Computed values

According to DFT-PBE, the (010) facet of HZO [P2_1/m, #11] (7.1 Å film) has a calculated band gap of 3.5 eV.

At the DFT-PBEsol level, Cu1 I1 Te2 [P2_1/c, #14] shows a volume of 30 Å³/atom. In the lab, it shows a volume of 30.99 Å³/atom (diffraction).